Q: What does DFT (PBEsol) give for a neutral missing silicon atom (VSi) (site 2 of 5) in WTi<sub>7</sub>Si<sub>5</sub>Ge<sub>3</sub> (Pm, #6) (32 atoms per supercell)?
A: The density of states within about 0.4 eV of the Fermi level is 0.708 states/eV per atom.

Q: What does hybrid DFT (HSE06) give for BaIr<sub>8</sub>P<sub>4</sub>(110) surface (I4/m, #87) (slab thickness = 7.3 Å) (remark: doubtful: it includes the strain energy of another functional's geometry)?
A: The surface energy is 1.9 J/m².

Q: What does PBEsol+D3 give for the (100) surface of Al5P2AsSb2 (Imm2) (8.2 Å film) (remark: doubtful: it includes the strain energy of another functional's geometry)?
A: The surface energy is 0.9 J/m².

Q: What does DFT (PBEsol) give for LaPdZnGe<sub>2</sub>(100) surface (I-4m2, #119) (slab thickness = 6.3 Å) (remark: doubtful: the cell's symmetry or starting geometry may have kept it from a lower structure)?
A: The surface energy is 1.4 J/m².

Task: estimate the DFT (PBEsol) result for cadmium at the indium position (CdIn) (site 3 of 3) in In<sub>7</sub>Te<sub>10</sub> (R32, #155) (1 out of 14).
Answer: lattice constant a 14.86 Å, lattice constant c 18.77 Å, mean distance from the doped site to its 4 nearest neighbours 2.816 Å and change in volume per atom -0.554 %

Q: What does HSE06+D3(BJ) give for a neutral missing tantalum atom (VTa) in HfZrTa<sub>2</sub>Te<sub>8</sub> (P-3m1, #164) (36 atoms per supercell)?
A: The density of states within about 0.4 eV of the Fermi level is 0.356 states/eV per atom.

Q: What does DFT (PBEsol) give for PdCu<sub>2</sub>Sn<sub>2</sub> (P-6m2, #187)?
A: The density of states within about 0.4 eV of the Fermi level is 0.310 states/eV per atom.

Task: estimate the r²SCAN-L result for antimony at the silicon position (SbSi) in CdSiP<sub>2</sub> chalcopyrite (1 out of 8).
Answer: calculated widest gap near the Fermi level 1.143 eV and calculated gap between filled and empty levels 0.000 eV
When undoped CdSiP2 (chalcopyrite, I-42d) is measured, the band gap is 2.1 eV (300 K).

Q: What does PBEsol+DMFT give for the (100) surface of WFeIr2 (I4/mmm) (7.7 Å film)?
A: The largest lasting moment of a d shell in the paramagnet is 2.335 μB and the largest instantaneous moment of a d shell is 2.623 μB.

Q: What does DFT (r2SCAN) give for the (100) surface of WMoIrAg (Pmma) (8.9 Å film)?
A: The surface energy is 2.2 J/m².

Q: What does DFT (r2SCAN) give for tantalum at the hafnium position (TaHf) (site 1 of 2) in Hf<sub>3</sub>ZrC<sub>4</sub> (P4/mmm, #123) (1 out of 12)?
A: The substitution energy is 0.4 eV.

Task: estimate the DFT (r2SCAN) result for a (100) surface slab of CdCoOS (~11 Å thick, indexed on the ordered crystal's axes, outermost Cd replaced by Ca) (remark: doubtful: the cells may differ in a second way, such as a distortion that only some of them made, so their differences needn't come from the stated change).
Answer: net moment 0.6 μB per atom

Task: estimate the DFT (PBEsol) result for vanadium at the tungsten position in Rh<sub>2</sub>WO<sub>6</sub> (P4<sub>2</sub>/mnm, #136) (1 out of 4).
Answer: density of states within about 0.4 eV of the Fermi level 0.353 states/eV per atom

Q: What does MACE-MPA-0 (machine-learned potential) give for TiAu3Zn3 (R-3)?
A: The shear modulus (Hill average) is 23.45 GPa, the Young's modulus (Hill average) is 65.22 GPa, the elastic constant C11 is 122.3 GPa, the elastic constant C12 is 84.43 GPa, the elastic constant C13 is 83.29 GPa and the elastic constant C33 is 151.3 GPa.

Q: What does hybrid DFT (HSE06) give for silver at the rhodium position (AgRh) (site 2 of 3) in W<sub>4</sub>Rh<sub>5</sub>Zn (P4/mmm, #123) (Ag doping level: 10%)?
A: The density of states within about 0.4 eV of the Fermi level is 0.385 states/eV per atom.

Task: estimate the HISS result for Cr<sub>3</sub>Fe<sub>3</sub>GeAs<sub>2</sub>(10-10) surface (P-62m, #189) (slab thickness = 20.4 Å).
Answer: net moment 2.0 μB per atom

Q: What does DFT (PBEsol) give for KMnCl<sub>3</sub> (I4/mcm, #140)?
A: The largest spin moment on one atom is 4.302 μB.
Experiment gives KMnCl3 (orthorhombic, Pnma) an ordered moment of 3.78 μB (for Mn, 1.4 K).

Task: estimate the SevenNet-0 (machine-learned potential) result for selenium at the sulfur position (SeS) (site 2 of 2) in AgAlS<sub>2</sub> (Pna2<sub>1</sub>, #33) (1 out of 16).
Answer: substitution energy 0.3 eV

Q: What does DFT (r2SCAN) give for indium at the aluminum position (InAl) in YAlGeO<sub>5</sub> (Pbam, #55) (1 out of 4)?
A: The lattice constant a is 7.306 Å, the lattice constant b is 8.412 Å, the lattice constant c is 5.716 Å, the mean distance from the doped site to its 6 nearest neighbours is 2.093 Å and the change in volume per atom is 3.717 %.

Q: What does DD-RSH-CAM give for SiSO (I2<sub>1</sub>2<sub>1</sub>2<sub>1</sub>, #24)?
A: The calculated band gap is 6.1 eV.

Q: What does DFT (r2SCAN) give for RuRh<sub>2</sub>Co<sub>2</sub>Al<sub>5</sub>(010) surface (Cm, #8) (slab thickness = 6.2 Å)?
A: The work function is 4.8 eV.

Task: estimate the DFT (PBEsol) result for Zr substituting for Ta in TaNbSi (Fmmm) (1 in 12).
Answer: substitution energy -0.2 eV

Q: What does PBEsol+D3(BJ) give for BaCu<sub>6</sub>As<sub>2</sub> (P4/mmm, #123)?
A: The density of states within about 0.4 eV of the Fermi level is 0.313 states/eV per atom.

Task: estimate the DFT (r2SCAN) result for ScNiCu(100) surface (Cmcm, #63) (slab thickness = 7.9 Å).
Answer: density of states within about 0.2 eV of the Fermi level 0.651 states/eV per atom

Task: estimate the hybrid DFT (HSE06) result for Cd substituting for Al in chalcopyrite AgAlSe2 (I-42d) (1 in 10).
Answer: calculated widest gap near the Fermi level 2.079 eV and calculated gap between filled and empty levels 0.000 eV
Measurements on undoped AgAlSe2 (I-42d) find a band gap of 2.55 eV.

Task: estimate the DFT-LDA result for NiZnAl<sub>4</sub>(110) surface (I4<sub>1</sub>/amd, #141) (slab thickness = 10.2 Å).
Answer: work function 4.5 eV

Task: estimate the r²SCAN+SOC result for Ti<sub>6</sub>VSb<sub>2</sub> (P-62m, #189).
Answer: density of states within about 0.4 eV of the Fermi level 0.958 states/eV per atom

Task: estimate the DFT (r2SCAN) result for a neutral missing selenium atom (VSe) (site 1 of 2) in Pb<sub>8</sub>Se<sub>3</sub>Te<sub>5</sub> (P-4m2, #115) (32 atoms per supercell).
Answer: mean outward shift of the defect site's first shell of neighbours -0.014 Å and largest shift of a host atom 0.107 Å

Task: estimate the PBEsol+DMFT result for CoPtPdNi (I-4m2).
Answer: largest lasting moment of a d shell in the paramagnet 1.699 μB and largest instantaneous moment of a d shell 1.944 μB

Q: What does hybrid DFT (HSE06) give for AlZn2SbO6 (R3)?
A: The calculated band gap is 4.1 eV.

Q: What does DFT (r2SCAN) give for Ni substituting for Al in Ti3AlC2 (P63/mmc) (1 in 8)?
A: The density of states within about 0.4 eV of the Fermi level is 0.365 states/eV per atom.

Q: What does MS1 give for Bi substituting for Sn (next to 3 S and 3 Se) in Sn2GeS2Se4 (P3m1) (1 in 8)?
A: The calculated gap between filled and empty levels is 0.000 eV.